Calculations on ScTiCu2 (Pmma) with SevenNet-l3i5 (machine-learned potential) (remark: doubtful) yield an arithmetic mean of the Voigt and Reuss shear moduli of 37.63 GPa, a Young's modulus (Voigt–Reuss–Hill average) of 101.5 GPa, a Hill-averaged Poisson ratio of 0.349, a polycrystalline P-wave velocity of 5.332 km s⁻¹, a v_t (polycrystal) of 2.568 km s⁻¹ and a Debye temperature from elastic wave velocities of 341.1 K.
Calculations on Pb2HfSnO6 (R3) with MACE-MPA-0 (machine-learned potential) (remark: doubtful: it relaxed to a cell whose proportions differ from the given one's by over 8%) yield an arithmetic mean of the Voigt and Reuss shear moduli of 12.99 GPa, a Young's modulus (Voigt–Reuss–Hill average) of 34.28 GPa, a C11 of 122.2 GPa, a C12 of 43.51 GPa, a C13 of 10.89 GPa and a C33 of 20.45 GPa.
With PET-OMat-S (machine-learned potential), we obtain for Cs2CaZn2Se3S (Cm) an arithmetic mean of the Voigt and Reuss shear moduli of 16.32 GPa, a Young's modulus (Voigt–Reuss–Hill average) of 39.85 GPa, a Hill-averaged Poisson ratio of 0.221, a polycrystalline P-wave velocity of 3.239 km s⁻¹, a v_t (polycrystal) of 1.939 km s⁻¹ and a Debye temperature from elastic wave velocities of 205.6 K.
Calculations on MgCd2HgS4 (I-42m) with PET-OMAD-S (machine-learned potential) yield an arithmetic mean of the Voigt and Reuss shear moduli of 16.62 GPa, a Young's modulus (Voigt–Reuss–Hill average) of 45.55 GPa, a C11 of 70.21 GPa, a C12 of 52.08 GPa, a C13 of 52.51 GPa and a C33 of 71.96 GPa.
Calculations on Cs1 I6 La1 Li2 (R3, #146) with PBEsol yield an arithmetic mean of the Voigt and Reuss shear moduli of 4.87 GPa, a Young's modulus (Voigt–Reuss–Hill average) of 12.97 GPa, a C11 of 23.68 GPa, a C12 of 12.70 GPa, a C13 of 7.30 GPa and a C33 of 16.83 GPa.
With PET-OMAD-S (machine-learned potential), we obtain for Al1 B1 In1 P3 (Pmn2₁, #31) an arithmetic mean of the Voigt and Reuss shear moduli of 49.22 GPa, a Young's modulus (Voigt–Reuss–Hill average) of 124.8 GPa, a Hill-averaged Poisson ratio of 0.267, a Vickers hardness H_V from an empirical formula of 7.433 GPa, a polycrystalline P-wave velocity of 6.472 km s⁻¹ and a v_t (polycrystal) of 3.647 km s⁻¹.
Calculations on wakefieldite (yttrium orthovanadate) with r2SCAN yield an arithmetic mean of the Voigt and Reuss shear moduli of 53.35 GPa, a Young's modulus (Voigt–Reuss–Hill average) of 142.1 GPa, a C11 of 254.4 GPa, a C12 of 50.43 GPa, a C13 of 88.58 GPa and a C33 of 318.8 GPa. As measured, it has a Young's modulus of 133 GPa, a C11 of 244.5 GPa (zircon, 300 K, ultrasonic), a C12 of 48.9 GPa, a C13 of 81.2 GPa and a C33 of 313.7 GPa (zircon, 300 K, ultrasonic).
Calculations on As4 Ga5 Sb1 (Imm2, #44) with PBEsol yield an arithmetic mean of the Voigt and Reuss shear moduli of 39.93 GPa, a Young's modulus (Voigt–Reuss–Hill average) of 99.25 GPa, a Hill-averaged Poisson ratio of 0.243, a Vickers hardness H_V from an empirical formula of 6.029 GPa, a polycrystalline P-wave velocity of 4.674 km s⁻¹ and a v_t (polycrystal) of 2.724 km s⁻¹.
Calculations on Au8 Co1 Cu1 (Cmmm, #65) with EAM (force field) (remark: not the ground state) yield an arithmetic mean of the Voigt and Reuss shear moduli of 33.36 GPa, a Young's modulus (Voigt–Reuss–Hill average) of 93.66 GPa, a Hill-averaged Poisson ratio of 0.404, a polycrystalline P-wave velocity of 3.408 km s⁻¹, a v_t (polycrystal) of 1.369 km s⁻¹ and a Debye temperature from elastic wave velocities of 183.8 K.
Calculations on Pb3ZnTe4 (C2/m) with GFN1-xTB (tight binding) yield an arithmetic mean of the Voigt and Reuss shear moduli of 26.22 GPa, a Young's modulus (Voigt–Reuss–Hill average) of 70.17 GPa, a Hill-averaged Poisson ratio of 0.338, a polycrystalline P-wave velocity of 3.524 km s⁻¹, a v_t (polycrystal) of 1.742 km s⁻¹ and a Debye temperature from elastic wave velocities of 190.0 K.
With r2SCAN, we obtain for Au1 In1 S2 (R-3m, #166) an arithmetic mean of the Voigt and Reuss shear moduli of 16.01 GPa, a Young's modulus (Voigt–Reuss–Hill average) of 44.58 GPa, a C11 of 80.93 GPa, a C12 of 36.75 GPa and a C13 of 55.15 GPa.
With PET-OMat-S (machine-learned potential), we obtain for scandium aluminate (ScAlO₃) (R3c, #161) an arithmetic mean of the Voigt and Reuss shear moduli of 97.49 GPa, a Young's modulus (Voigt–Reuss–Hill average) of 247.4 GPa, a C11 of 359.5 GPa, a C12 of 163.7 GPa, a C13 of 91.52 GPa and a C33 of 245.6 GPa. Experiment gives ScAlO3 (perovskite, Pnma) a shear modulus of 140 GPa (isotropic aggregate value).
With PBEsol, we obtain for Hf1 Pd1 Si1 (Pnma, #62) an arithmetic mean of the Voigt and Reuss shear moduli of 102.0 GPa, a Young's modulus (Voigt–Reuss–Hill average) of 258.7 GPa, a Hill-averaged Poisson ratio of 0.268, a polycrystalline P-wave velocity of 5.406 km s⁻¹, a v_t (polycrystal) of 3.044 km s⁻¹ and a Debye temperature from elastic wave velocities of 402.3 K.
With PET-OMAD-S (machine-learned potential), we obtain for Cu2 S4 Si1 Sr1 (I-42m, #121) an arithmetic mean of the Voigt and Reuss shear moduli of 21.47 GPa, a Young's modulus (Voigt–Reuss–Hill average) of 57.75 GPa, a C11 of 117.5 GPa, a C12 of 71.52 GPa, a C13 of 54.19 GPa and a C33 of 52.47 GPa.
Calculations on In2 Pd3 Sc2 (R-3m, #166) with MACE-MPA-0 (machine-learned potential) yield an arithmetic mean of the Voigt and Reuss shear moduli of 30.20 GPa, a Young's modulus (Voigt–Reuss–Hill average) of 81.08 GPa, a C11 of 137.3 GPa, a C12 of 69.79 GPa, a C13 of 55.87 GPa and a C33 of 136.2 GPa.
With PET-OMat-S (machine-learned potential), we obtain for Ga1 N1 Ti3 (P4/mbm, #127) an arithmetic mean of the Voigt and Reuss shear moduli of 59.08 GPa, a Young's modulus (Voigt–Reuss–Hill average) of 157.4 GPa, a C11 of 261.0 GPa, a C12 of 93.94 GPa, a C13 of 117.8 GPa and a C33 of 226.8 GPa.
With Stillinger-Weber (force field), we obtain for Hg1 S3 Se1 Zn3 (R3m, #160) an arithmetic mean of the Voigt and Reuss shear moduli of 27.96 GPa, a Young's modulus (Voigt–Reuss–Hill average) of 75.32 GPa, a C11 of 123.7 GPa, a C12 of 61.52 GPa, a C13 of 60.41 GPa and a C33 of 127.6 GPa.
With PET-MAD-S 1.6+D3(BJ) (machine-learned potential), we obtain for Al2 Ba3 Mo1 O9 (P-3m1, #164) an arithmetic mean of the Voigt and Reuss shear moduli of 73.37 GPa, a Young's modulus (Voigt–Reuss–Hill average) of 189.5 GPa, a C11 of 310.9 GPa, a C12 of 95.22 GPa, a C13 of 52.14 GPa and a C33 of 340.9 GPa.
With PET-OMat-S (machine-learned potential), we obtain for Hg4 Mg2 S5 Se1 (Cm, #8) an arithmetic mean of the Voigt and Reuss shear moduli of 16.88 GPa, a Young's modulus (Voigt–Reuss–Hill average) of 45.49 GPa, a frequency of the highest optical mode at Γ in the computed cell of 325.2 cm^-1, an energy relative to the composition-weighted average of MgHg₂S₃ and MgHg₂Se₃ in their Imm2 forms of 7.479 meV per atom, a Hill-averaged Poisson ratio of 0.347 and a polycrystalline P-wave velocity of 3.538 km s⁻¹.
With MACE-MPA-0 (machine-learned potential), we obtain for Pt1 V7 (I4/mmm, #139) an arithmetic mean of the Voigt and Reuss shear moduli of 62.54 GPa, a Young's modulus (Voigt–Reuss–Hill average) of 170.8 GPa, a C11 of 290.7 GPa, a C12 of 181.2 GPa, a C13 of 168.8 GPa and a C33 of 292.6 GPa.
Calculations on PbSn3Se3S (Amm2) with SOGGA11 yield an arithmetic mean of the Voigt and Reuss shear moduli of 30.82 GPa, a Young's modulus (Voigt–Reuss–Hill average) of 79.70 GPa, a frequency of the highest optical mode at Γ in the computed cell of 192.5 cm^-1, a Hill-averaged Poisson ratio of 0.293, a polycrystalline P-wave velocity of 3.955 km s⁻¹ and a v_t (polycrystal) of 2.140 km s⁻¹.
With PET-OMAD-S+D3(BJ) (machine-learned potential), we obtain for LiZrPdGa (F-43m) an arithmetic mean of the Voigt and Reuss shear moduli of 51.74 GPa, a Young's modulus (Voigt–Reuss–Hill average) of 137.0 GPa, a C11 of 162.6 GPa, a C12 of 112.6 GPa, a C44 of 83.87 GPa and a Hill-averaged Poisson ratio of 0.324.
Calculations on NaAgS (P-6m2) with MACE-MPA-0 (machine-learned potential) yield an arithmetic mean of the Voigt and Reuss shear moduli of 4.85 GPa, a Young's modulus (Voigt–Reuss–Hill average) of 13.91 GPa, a C11 of 74.31 GPa, a C12 of 73.29 GPa, a C13 of 10.22 GPa and a C33 of 38.35 GPa.
With PET-MAD-S 1.6 (machine-learned potential), we obtain for Pd1 Zn2 (P4/mmm, #123) an arithmetic mean of the Voigt and Reuss shear moduli of 40.37 GPa, a Young's modulus (Voigt–Reuss–Hill average) of 106.0 GPa, a frequency of the highest optical mode at Γ in the computed cell of 276.2 cm^-1, a Hill-averaged Poisson ratio of 0.313, a polycrystalline P-wave velocity of 4.397 km s⁻¹ and a v_t (polycrystal) of 2.296 km s⁻¹.